rev-vdW-DF2 gives GeBi$_3$SbTe$_7$ (space group P3m1, No. 156) (under biaxial strain of +2.4% in the (0001) plane, other dimensions fixed) an electron effective mass m* of 0.11 m₀.
LAK predicts that titanium monosilicide (space group Cmmm, No. 65) (biaxial ε$_∥$ = +1.5%, (001) plane) has an atomic volume of 15.0 Å³ per atom.
GGA-PBEsol gives TaRu$_2$Co (space group P4/mmm, No. 123) a direction-averaged ρλ of 5.747 10⁻¹⁶ Ω m², a basal-plane resistivity scaling figure of merit (ρ$_{0λ}$) of 5.650 10⁻¹⁶ Ω m², a c-axis resistivity–mean free path product of 5.952 10⁻¹⁶ Ω m², a Voigt-Reuss-Hill Poisson ratio ν$_{VRH}$ of 0.297, a speed of sound (longitudinal, polycrystalline) of 5.920 km s⁻¹ and a polycrystalline transverse sound velocity of 3.182 km s⁻¹.
WC predicts that MgAg$_2$In (space group Fm$\bar{3}$m, No. 225) has a density of states N(E) averaged over approximately E$_F$ ± 0.2 eV of 0.205 states/eV per atom and an average Fermi velocity of 14.10 10⁵ m/s.
GGA-PBEsol predicts that CuCr$_2$Se$_4$ (space group Fd$\bar{3}$m, No. 227) has an E$_{form}$ of -0.45 eV per atom.
PET-OMAD-S (machine-learned potential) predicts that InGaAlAs$_3$ (space group Imm2, No. 44) has an E$_{form}$ of -0.30 eV per atom.
MACE-MPA-0+D3(BJ) (machine-learned potential) gives Y$_2$In$_2$AlN$_5$ (space group R$\bar{3}$m, No. 166) an E$_{form}$ of -0.88 eV per atom.
rev-vdW-DF2 predicts that SnGe$_3$O$_4$ (space group Pm, No. 6) has a m$_h$* (harmonic average over directions) of 0.594 m₀.
PET-OMat-S (machine-learned potential) predicts that CeLaFe$_2$Ge$_2$ (space group P4mm, No. 99) has an elastic modulus C$_{44}$ of 6.64 GPa.
GGA-PBEsol gives MnSi (space group P63/mmc) a density of states N(E) averaged over approximately E$_F$ ± 0.2 eV of 0.825 states/eV per atom, an average Fermi velocity of 3.331 10⁵ m/s, a spin polarisation near the Fermi level of -27.27 % and a maximum site-projected spin moment of 2.442 μ_B. In experiments on MnSi (B20, P213), the ordered moment is 0.4 μB (for Mn, approximate, helical ordered state).
r2SCAN+rVV10 predicts that sodium octafluoroprotactinate (space group I4/mmm, No. 139) (+2.4% strain along the [001] axis, no transverse cell relaxation) (remark: doubtful) has a m$_h$* (harmonic average over directions) of 2.884 m₀.
optB88-vdW predicts that CoPtNi$_2$Si$_4$ (space group Pm, No. 6) (remark: doubtful: it includes the strain energy of another functional's geometry) has an E$_{form}$ of -0.48 eV per atom.
revPBE gives PbZnS$_2$ (space group P3m1, No. 156) (remark: without LO-TO splitting) a highest-frequency Γ mode without LO–TO splitting of 284 cm^-1.
GGA-PBEsol predicts that a two-dimensional (2D) nanosheet of diantimony trisulfide (in-plane strain: +1%, biaxial) has a lowest ω$_{opt}$(Γ) (< 0 if imaginary) of 54.50 cm^-1.
MACE-MPA-0+D3(BJ) (machine-learned potential) predicts that TiSnS$_4$ (space group P3m1, No. 156) (at p = 0.5 GPa) has an atomic volume of 20.4 Å³ per atom.
PBE+D3(BJ) predicts that Sn3N4 (space group P63/m) (at 20 GPa, started as P63) (remark: doubtful: it includes the strain energy of another functional's geometry) has an enthalpy difference with respect to the P63/m structure of -107.4 meV per atom.
PBE+D3(BJ) predicts that SnPtS$_4$ (space group P3m1, No. 156) (-1.6% uniaxial strain parallel to [11$\bar{2}$0]) (remark: doubtful: the k-points may have missed a band edge, or a crossing of bands) has a computed min. direct gap of 1.478 eV.
r2SCAN+D3(BJ) predicts that Nb2WMoS8 (space group P3m1) (+2% biaxial strain in the (0001) plane) has a ΔE vs. the undeformed cell of 11.84 meV per atom and an average of the two in-plane principal stresses (tension taken as positive) of 5.179 GPa.
r²SCAN gives HfTi7Si7Ge (space group Pm) (at 4.5 GPa) a density of states N(E) averaged over approximately E$_F$ ± 0.4 eV of 0.345 states/eV per atom.
r²SCAN predicts that LiSbS$_3$ (space group R3c, No. 161) has an electron effective mass m* of 0.63 m₀.
PBE0 predicts that ScBiO$_3$ (space group P6$_3$/mmc, No. 194) has a computed min. direct gap of 3.567 eV.
GGA-PBEsol predicts that RuCo$_3$NiSi$_{10}$ (space group Cm, No. 8) (at p = 12 GPa) has an atomic volume of 12.3 Å³ per atom.
PW91 predicts that Pb$_2$SbTaO$_6$ (space group P4/mmm, No. 123) (at p = 8 GPa) has a density of states N(E) averaged over approximately E$_F$ ± 0.2 eV of 0.216 states/eV per atom.
GGA-PBE gives rock-salt stannous sulfide a polycrystalline shear modulus in the Voigt-Reuss-Hill approximation of 31.34 GPa, an isotropic Young's modulus in the Voigt–Reuss–Hill (VRH) scheme of 78.95 GPa, an elastic modulus C$_{11}$ of 132.1 GPa, an elastic modulus C$_{12}$ of 16.14 GPa, an elastic modulus C$_{44}$ of 20.23 GPa and a Voigt-Reuss-Hill Poisson ratio ν$_{VRH}$ of 0.260. Experimentally, SnS (Pnma) has a shear modulus of 23.1 GPa (at room temperature, from the speeds of sound, on a sintered polycrystal), a Young's modulus of 39.6 GPa (ultrasonic pulse echo) and a Poisson's ratio of 0.251 (polycrystal, 97% dense, ultrasonic longitudinal and transverse speeds).
HSEsol predicts that KEuHfNbO$_6$ (space group F$\bar{4}$3m, No. 216) has a maximum site-projected spin moment of 6.877 μ_B.
PET-OMat-S (machine-learned potential) gives LiPd2FeO4 (space group C2/m) (+3% biaxial strain in the (010) plane) an atomic volume of 11.7 Å³ per atom.
GGA-PBEsol predicts that Mg$_2$CoRhNi$_4$C$_2$ (space group I4/mmm, No. 139) has an E$_{form}$ of -0.18 eV per atom.
MACE-MPA-0 (machine-learned potential) gives BaMgSe$_2$ (space group R$\bar{3}$m, No. 166) an E$_{form}$ of -1.55 eV per atom.
GGA-PBEsol gives SnSiO$_4$ (space group Cmmm, No. 65) (biaxial ε$_∥$ = +0.75%, (001) plane) a unit-cell edge length a of 6.322 angstrom, a length of lattice vector b of 6.485 angstrom, a lattice parameter c of 2.942 angstrom, a calculated density of 5.803 g cm⁻³, an avg. NN distance r$_{NN}$ of 1.846 angstrom and a smallest first-neighbour distance of silicon of 1.775 angstrom.
r2SCAN+D3(BJ)-ATM+SOC predicts that wurtzite aluminium arsenide (space group P6$_3$mc, No. 186) has an elastic modulus C$_{33}$ of 164.0 GPa and an elastic modulus C$_{44}$ of 35.69 GPa.
GGA-PBEsol gives KMgScN$_2$ (space group P$\bar{4}$m2, No. 115) an atomic volume of 18.9 Å³ per atom.
GGA-PBEsol gives NbTa$_3$P$_4$ (space group Pm, No. 6) (+1.2% uniaxial strain parallel to [100]) a computed band gap of 0.00 eV.